1. orthorhombic S (Cmme): SCAN calculated smallest direct gap 1.552 eV
2. monoclinic Nb5VMo2 (C2), -4.5% [100] uniaxial strain, lateral dimensions fixed: r²SCAN (remark: without LO-TO splitting) highest-frequency Γ mode without LO–TO splitting 270 1/cm
3. tetragonal ordered Rb0.5K0.5CaP (P4mm): r²SCAN density ρ 2.290 g/cm3, average nearest-neighbor distance 3.034 Å, unit-cell parameter a 5.039 Å, unit-cell edge length c 7.617 Å, avg. NN distance at the P site (4 neighbors) 2.885 Å
4. monoclinic AgAlSeS (Cc): r²SCAN hole effective mass (harmonic mean over directions) 0.624 m₀, highest Gamma-point phonon wavenumber of the calculated cell 433.3 1/cm
5. hexagonal LiSrP (P6_3/mmc): TPSS formation energy from the elements -1.09 eV/atom
6. cubic LiHfIrGe (F-43m): BEEF-vdW formation energy from the elements -0.70 eV/atom
7. BaPtGa2 (R-3m): HSE06 density of states N(E) averaged over approximately EF ± 0.2 eV 0.640 states/eV per atom, avg. Fermi velocity vF 5.309 10⁵ m/s
8. TiSe2 (Pbcn): rev-vdW-DF2 calculated band-gap energy 0.00 eV; vs experiment: TiSe2 (1T, normal (undistorted) phase, P-3m1): band gap 0.08 eV (single crystal, ARPES)
9. tetragonal ZrAuAl2 (P4/mmm), in the unit cell of ZrAuGa2: PBEsol density of states N(E) averaged over approximately EF ± 0.2 eV 0.398 states/eV per atom, avg. Fermi velocity vF 6.048 10⁵ m/s, direction-averaged Drude plasma frequency 5.082 eV, ab-plane unscreened plasma frequency 4.878 eV, unscreened plasma frequency along c 5.467 eV, (ρλ)_avg over directions 12.86 10⁻¹⁶ Ω m²
10. Li2PtH6 (Fm-3m), +3.6% biaxial strain in the (001) plane, other dimensions held: PBEsol energy relative to the unstrained structure 4.551 meV/atom, direction-averaged in-plane stress σip (positive for tension) 2.585 GPa
11. tetragonal LuSc2InN4 (P4/mmm): PBEsol V/N 12.1 Å³ per atom
12. orthorhombic Ta2O5 (Pmmn), +3% uniaxial deformation along [010]: MN15 calculated smallest direct gap 6.000 eV; vs experiment: unstrained Ta2O5 (Amm2): band gap 4.0 eV (powder, diffuse reflectance)